First-principles data

Compound; Symmetry; System; lab value; Functional; Remark; Result
Li6CuB4O10; P1; neutral lithium-site vacancy (V_Li) (site 6 of 6), 42-atom cell; -; r²SCAN0; doubtful; computed widest gap near the Fermi level 3.278 eV
CdHgZnS3; Pmm2; Au substituting for Zn (site 2 of 2), 1 in 4; -; HSE06; doubtful: the moment doesn't fit the electron count, so bands are partly filled on this k-mesh; "computed widest gap near the Fermi level 0.746 eV; computed gap between filled and empty levels 0.000 eV; net spin moment of the cell 0.500 μB; largest spin moment on one atom 0.158 μB"
RbTl2InBr4; P2/m; neutral indium-site vacancy (V_In), 32-atom cell; -; HSE06; -; "computed widest gap near the Fermi level 1.682 eV; computed gap between filled and empty levels 0.000 eV"
Ga3Al5P5As3; Cm; neutral phosphorus-site vacancy (V_P) (site 4 of 5), 32-atom cell; -; HISS; doubtful; "computed widest gap near the Fermi level 0.843 eV; net spin moment of the cell 0.500 μB; largest spin moment on one atom 0.070 μB"
La2Sn2O7; Fd-3m; Ca substituting for La, 1 in 8; undoped La2Sn2O7 (pyrochlore, Fd-3m): band gap 4.5 eV; HSE06; -; "computed widest gap near the Fermi level 4.200 eV; computed gap between filled and empty levels 0.000 eV; largest spin moment on one atom 0.116 μB"
Li2O; Pnma; P substituting for O, 12.5% P; undoped Li2O (Fm-3m): band gap 8.0 eV (single crystal); HSE06; -; "computed widest gap near the Fermi level 1.913 eV; computed gap between filled and empty levels 0.717 eV; net spin moment of the cell 1 μB; largest spin moment on one atom 0.326 μB"
In6GaN7; R-3; Ti substituting for In, 1 in 12; -; r2SCAN; -; "computed widest gap near the Fermi level 0.771 eV; computed gap between filled and empty levels 0.000 eV"
BaSrAl4O8; P-31m; neutral oxygen-site vacancy (V_O) (4-fold site), 42-atom cell; -; HSE06; -; "computed widest gap near the Fermi level 4.159 eV; computed gap between filled and empty levels 4.159 eV"
Lu2AlNbO7; Cm; neutral O vacancy (site 4 of 5), 33-atom cell; -; AK13; -; "computed widest gap near the Fermi level 2.243 eV; computed gap between filled and empty levels 2.243 eV"
LiLa2AuO2Te2; P-4m2; N substituting for O (site 2 of 2), 1 in 8; -; r2SCAN; -; "computed widest gap near the Fermi level 1.513 eV; computed gap between filled and empty levels 0.000 eV"
stannite Cu2CdSiTe4; I-42m; tantalum dopant on a cadmium site (Ta_Cd), 12.5% Ta; -; HSE06; -; "computed widest gap near the Fermi level 0.810 eV; computed gap between filled and empty levels 0.000 eV"
Sc2In3GaN6; Cm; arsenic dopant on a nitrogen site (As_N) (site 6 of 6), 1 in 24; -; DD-RSH-CAM; -; "computed widest gap near the Fermi level 1.646 eV; computed gap between filled and empty levels 1.646 eV"
MgCdTe2; Pmc21; Ag substituting for Mg, 1 in 8; -; HSE06; -; "computed widest gap near the Fermi level 2.127 eV; computed gap between filled and empty levels 0.000 eV"
alpha-MoO3; -; iron dopant on a molybdenum site (Fe_Mo), 6.25% Fe; undoped MoO3 (orthorhombic layer structure, Pbnm, Pnma): band gap 3.05 eV (298 K); HSE06; doubtful: the cells may differ in a second way, such as a distortion that only some of them made, so their differences needn't come from the stated change; "computed widest gap near the Fermi level 2.123 eV; computed gap between filled and empty levels 2.123 eV; net spin moment of the cell 4 μB; largest spin moment on one atom 3.602 μB"
Al4CO4; Cmc21; Pb substituting for Al (site 3 of 3), 6.25% Pb; -; DD-r²SCANH; doubtful; computed widest gap near the Fermi level 3.206 eV
ScBi2S4Br; C2/m; chlorine dopant on a bromine site (Cl_Br), 1 in 6; -; HSE06; -; "computed widest gap near the Fermi level 2.598 eV; computed gap between filled and empty levels 2.598 eV"
Al6C3N2; R-3m; In substituting for Al (next to 1 C and 3 N), 1 in 18; -; HSE12s; -; "computed widest gap near the Fermi level 0.493 eV; computed gap between filled and empty levels 0.493 eV"
ordered CdS0.2Te0.8; Cm; -; -; HSE06+D3(BJ); -; "computed widest gap near the Fermi level 1.105 eV; computed gap between filled and empty levels 1.105 eV"
LiCu3TiTe4; P-43m; sodium dopant on a lithium site (Na_Li), 1 in 4; undoped LiCu3TiTe4 (P-43m): band gap 1.34 eV (powder, diffuse reflectance); PBEsol; -; "computed widest gap near the Fermi level 1.012 eV; computed gap between filled and empty levels 1.012 eV"
ilmenite-type CaSnO3; -; gold dopant on a tin site (Au_Sn), 12.5% Au; undoped CaSnO3 (R-3): band gap 4.4 eV (powder, optical absorption); RS-DDH; -; "computed widest gap near the Fermi level 3.133 eV; computed gap between filled and empty levels 3.133 eV; net spin moment of the cell 1 μB; largest spin moment on one atom 0.376 μB"
1T-TiS2; P-3m1; selenium dopant on a titanium site (Se_Ti), 1 in 9; undoped TiS2 (C6, P-3m1): optical gap 0.7 eV (298 K, Ti1+xS2, x near 0); HSE06+D3(BJ); -; "computed widest gap near the Fermi level 1.015 eV; computed gap between filled and empty levels 1.015 eV"
Hg2Zn5Te7; I-4m2; -; -; r2SCAN; -; "computed widest gap near the Fermi level 0.782 eV; computed gap between filled and empty levels 0.782 eV"
MgCd4Te5; R3m; S substituting for Te (site 5 of 5), 1 in 20; -; HISS; -; "computed widest gap near the Fermi level 1.969 eV; computed gap between filled and empty levels 1.969 eV"
CdZn7S6Se2; P1; neutral zinc-site vacancy (V_Zn) (site 5 of 7), 32-atom cell; -; HSE06; -; "computed widest gap near the Fermi level 1.858 eV; computed gap between filled and empty levels 0.188 eV; net spin moment of the cell 2 μB; largest spin moment on one atom 0.367 μB"